Computed values

Formula; Symmetry; Case; Method; Remark; Result; experimental value
SrEuAu4Sn4; P4mm, tetragonal; -; PET-OMat-S (machine-learned potential); without LO-TO splitting; ω_max(Γ) 175 cm-1; -
Ba3V2O7; I4/mmm, tetragonal; ferromagnetic configuration; SCAN+rVV10; -; calculated E_g 0.00 eV; -
Sr2InBi5; I4/mmm, tetragonal; initial structure: I4/mmm; r²SCAN; -; mean atomic volume 31.9 A^3/atom; -
SiSe2; P-3m1, trigonal; +1.5% isotropic strain within the (0001) plane; TASK; -; calculated lowest direct band-gap energy E_dir 2.117 eV; -
perovskite CsCaH3; -; -; r²SCAN; -; formation enthalpy -0.51 eV/atom; -
InWN3; Pmc2_1, orthorhombic; +2% isotropic strain within the (001) plane; PET-OMAD-S (machine-learned potential); -; "strain energy per atom 7.700 meV atom⁻¹; average in-plane stress (tensile positive) 4.678 GPa"; -
MgZn3Te4; P3m1, trigonal; -; GGA-PBEsol; -; "theoretical density 5.188 g/cm³; mean NN distance 2.645 Å; a 4.340 Å; c-axis length 14.34 Å; Te-site bond length averaged over the 4 nearest neighbours 2.669 Å"; -
Ti4CrFe3; P4/mmm, tetragonal; -; PET-OMat-S (machine-learned potential); -; "second-order elastic constant C44 69.35 GPa; isotropic Poisson ratio (VRH) 0.283; v_L (polycrystal) 6.470 km s⁻¹; speed of sound (shear waves, polycrystal) 3.559 km s⁻¹; θ_D from elastic constants 499.4 K"; -
InPS2; R-3m, rhombohedral; -; MACE-MPA-0 (machine-learned potential); -; "arithmetic mean of the Voigt and Reuss shear moduli 21.65 GPa; VRH Young's modulus 58.04 GPa; second-order elastic constant C11 71.55 GPa; second-order elastic constant C12 39.98 GPa; second-order elastic constant C13 33.76 GPa; second-order elastic constant C33 248.2 GPa"; -
H6VO3F3; R3m; -; HSE06; doubtful: it includes the strain energy of another functional's geometry; formation enthalpy -1.81 eV/atom; -
LiScBi2O6; R3; -; revPBE0; -; calculated E_g 2.46 eV; -
B2 TiPd; Pm-3m; at 7.5 GPa; r²SCAN; -; "a 3.115 Å; theoretical density 8.478 g/cm³; mean NN distance 2.698 Å; minimum distance from Ti to its nearest neighbors 2.698 Å; longest Ti–neighbour distance in the first coordination sphere 2.698 Å; ΔV/V_0 -3.991 %"; TiPd (Pm-3m) at ambient pressure: a = 3.18 Å (diffraction)
LT-TiPtGe; -; [110] axis strained uniaxially by +1.5%; DD-RSH-CAM; -; calculated E_g 1.34 eV; -
Co6Sn5Al; Cmmm, orthorhombic; +2.4% isotropic strain within the (010) plane; r²SCAN; -; "a 4.457 Å; lattice parameter b 12.74 Å; c-axis length 6.298 Å; theoretical density 9.047 g/cm³; mean NN distance 2.604 Å; minimum distance from Co to its nearest neighbors 2.584 Å"; -
NbPdSi; Pnma; +1% biaxial strain in the (001) plane; r2SCAN+SOC; -; density of states within about 0.4 eV of the Fermi energy 0.526 states/eV per atom; -
CaCuBi; P6_3/mmc, hexagonal; -; BLYP; doubtful: it includes the strain energy of another functional's geometry; formation enthalpy -0.49 eV/atom; -